DFT results

Within r²SCAN-L, C2H12F6N6Ti (space group C2/m) (+2.4% isotropic strain within the (001) plane) is found to have a calculated minimum direct band gap of 3.225 eV.
Within LAK, A15 Zr3Au is found to have an average volume per atom of 21.9 Å³/atom. In experiments on it, the volume is 20.64 Å³/atom (diffraction).